F6 Na1 Sb1 in Fm-3m, #225 / DFT-r2SCAN / volume per atom 18.0 Å^3/atom; vs experiment: volume = 17.13 Å³/atom (diffraction)